Computed values

formula, symmetry, case, functional, remark, result, observed
monoclinic SrTa2O6, No. 12, at 300 K, DFT-r2SCAN, -, phononic part of the thermal conductivity 7.2 W/(m K); monoisotopic lattice thermal conductivity 7.2 W/(m K); lattice thermal conductivity of a polycrystal with 100 nm grains 4.6 W/(m K); lattice thermal diffusivity 3.4 mm²/s; isochoric heat capacity per unit volume 2.15 MJ/(m³ K); Cv-weighted anharmonic phonon linewidth as % of frequency 1.8, -
α-AgSbS2, No. 15, at 300 K, DFT-r2SCAN, -, κ_lat (a axis) 0.81 W/(m K); lattice thermal conductivity along the b axis 0.59 W/(m K); κph ∥ c 0.76 W/(m K), AgSbS2 (phase not stated): thermal conductivity 0.5 W/(m K) (298 K)
fresnoite-type Rb2V3O8, -, at 300 K, r2SCAN+U, -, phononic part of the thermal conductivity 0.99 W/(m K); monoisotopic lattice thermal conductivity 1.0 W/(m K); lattice thermal conductivity of a polycrystal with 100 nm grains 0.96 W/(m K); lattice thermal diffusivity 0.54 mm²/s; isochoric heat capacity per unit volume 1.84 MJ/(m³ K); Cv-weighted anharmonic phonon linewidth as % of frequency 7.1, -
scheelite-type CaMoO4, -, at 600 K, DFT-r2SCAN, -, phononic part of the thermal conductivity 2.0 W/(m K); monoisotopic lattice thermal conductivity 2.1 W/(m K); lattice thermal conductivity of a polycrystal with 100 nm grains 1.9 W/(m K); lattice thermal diffusivity 0.70 mm²/s; isochoric heat capacity per unit volume 2.92 MJ/(m³ K); Cv-weighted anharmonic phonon linewidth as % of frequency 5.0, -
trigonal CaBe2As2, No. 164, at 300 K, DFT-r2SCAN, -, κ_lat (a axis) 31 W/(m K); lattice thermal conductivity along the b axis 31 W/(m K); κph ∥ c 16 W/(m K), -
orthorhombic AgPdInO4, No. 74, at 300 K, DFT-r2SCAN, -, κ_lat (a axis) 5.1 W/(m K); lattice thermal conductivity along the b axis 4.0 W/(m K); κph ∥ c 2.8 W/(m K), -
tetragonal Sr5Sb3F, No. 140, at 600 K, r2SCAN+rVV10, -, κ_lat (a axis) 0.54 W/(m K); lattice thermal conductivity along the b axis 0.54 W/(m K); κph ∥ c 0.53 W/(m K), -
tetragonal Mn3Ni2, No. 123, at 600 K, DFT-r2SCAN, "metallic, and in good metals electrons carry most of the heat; the lattice part leaves out scattering by electrons, so may be too high", κ_lat (a axis) 7.4 W/(m K); lattice thermal conductivity along the b axis 7.4 W/(m K); κph ∥ c 4.3 W/(m K), -
orthorhombic Ba2MgBiSb, No. 36, at 600 K, r2SCAN+rVV10, -, phononic part of the thermal conductivity 0.80 W/(m K); monoisotopic lattice thermal conductivity 0.80 W/(m K); lattice thermal conductivity of a polycrystal with 100 nm grains 0.64 W/(m K); lattice thermal diffusivity 0.75 mm²/s; isochoric heat capacity per unit volume 1.06 MJ/(m³ K); Cv-weighted anharmonic phonon linewidth as % of frequency 4.0, -
monoclinic K2Bi8Se13, No. 12, at 300 K, r2SCAN+rVV10, -, phononic part of the thermal conductivity 0.99 W/(m K); monoisotopic lattice thermal conductivity 0.99 W/(m K); lattice thermal conductivity of a polycrystal with 100 nm grains 0.78 W/(m K); lattice thermal diffusivity 0.73 mm²/s; isochoric heat capacity per unit volume 1.35 MJ/(m³ K); Cv-weighted anharmonic phonon linewidth as % of frequency 4.5, "K2Bi8Se13 (β, P21/m): thermal conductivity 1.28 W/(m K) (polycrystal, 298 K, total, undoped)"
cubic Ca12Be17O29, No. 216, at 300 K, DFT-r2SCAN, -, phononic part of the thermal conductivity 5.0 W/(m K); monoisotopic lattice thermal conductivity 5.1 W/(m K); lattice thermal conductivity of a polycrystal with 100 nm grains 3.3 W/(m K); lattice thermal diffusivity 2.1 mm²/s; isochoric heat capacity per unit volume 2.32 MJ/(m³ K); Cv-weighted anharmonic phonon linewidth as % of frequency 1.7, -
Sn2S3, P21/m, at 300 K, r2SCAN+rVV10, -, phononic part of the thermal conductivity 2.4 W/(m K); monoisotopic lattice thermal conductivity 2.4 W/(m K); lattice thermal conductivity of a polycrystal with 100 nm grains 1.7 W/(m K); lattice thermal diffusivity 1.5 mm²/s; isochoric heat capacity per unit volume 1.59 MJ/(m³ K); Cv-weighted anharmonic phonon linewidth as % of frequency 3.1, -
trigonal Sr5Nb4O15, No. 165, at 300 K, DFT-r2SCAN, -, phononic part of the thermal conductivity 2.1 W/(m K); monoisotopic lattice thermal conductivity 2.1 W/(m K); lattice thermal conductivity of a polycrystal with 100 nm grains 1.8 W/(m K); lattice thermal diffusivity 0.83 mm²/s; isochoric heat capacity per unit volume 2.48 MJ/(m³ K); Cv-weighted anharmonic phonon linewidth as % of frequency 3.7, -
γ-GeSe, P63mc, at 300 K, r2SCAN+rVV10, -, phononic part of the thermal conductivity 5.3 W/(m K); monoisotopic lattice thermal conductivity 5.5 W/(m K); lattice thermal conductivity of a polycrystal with 100 nm grains 3.8 W/(m K); lattice thermal diffusivity 3.2 mm²/s; isochoric heat capacity per unit volume 1.67 MJ/(m³ K); Cv-weighted anharmonic phonon linewidth as % of frequency 1.5, "GeSe (P63mc): thermal conductivity 2.3 W/(m K) (single crystal, doped, in the basal plane, 295 K, less the electrons' part, optothermal Raman)"
β-CuB4O7, -, at 600 K, DFT-r2SCAN, -, phononic part of the thermal conductivity 13 W/(m K); monoisotopic lattice thermal conductivity 13 W/(m K); lattice thermal conductivity of a polycrystal with 100 nm grains 9.0 W/(m K); lattice thermal diffusivity 2.9 mm²/s; isochoric heat capacity per unit volume 4.44 MJ/(m³ K); Cv-weighted anharmonic phonon linewidth as % of frequency 1.3, -
NaVSi2O6 pyroxene, -, at 300 K, r2SCAN+U, -, κ_lat (a axis) 7.3 W/(m K); lattice thermal conductivity along the b axis 7.2 W/(m K); κph ∥ c 12 W/(m K), -